[r²SCAN] N16 Sc1 Zr11 (P-4, #81): volume per atom = 11.1 Å^3/atom
[r2SCAN+rVV10] LaIr (Cmcm): volume per atom = 23.6 Å^3/atom
[r²SCAN] Al4 In1 Rh6 Sn1 (P4/mmm, #123): volume per atom = 14.3 Å^3/atom
[HSE06+D3] Ga8 Mg7 S8 Se12 Si1 (P3m1, #156): volume per atom = 21.2 Å^3/atom
[r2SCAN+rVV10] Ba2 Mg4 Mn2 Pd4 Rh3 (Cm, #8): volume per atom = 20.4 Å^3/atom
[r²SCAN] Li3 Nb1 S8 Zn4 (P-4, #81): volume per atom = 20.5 Å^3/atom
[r²SCAN] ordered Na1.5Li0.5O (Ibam, #72): volume per atom = 12.4 Å^3/atom
[HSE] Ba1 O2 Zn1 (P3_121, #152): volume per atom = 16.8 Å^3/atom [measured: volume = 17.00 Å³/atom (diffraction)]
[r²SCAN] Ag5 Ga1 Pt3 (P-3m1, #164): volume per atom = 16.9 Å^3/atom
[r²SCAN] O11 Sr2 V2 Zr2 (R32, #155): volume per atom = 15.8 Å^3/atom
[r²SCAN] NaCaSbO4 (P21/c): volume per atom = 13.0 Å^3/atom
[r2SCAN+rVV10] Sb4O4F (Cm), no spin: volume per atom = 19.1 Å^3/atom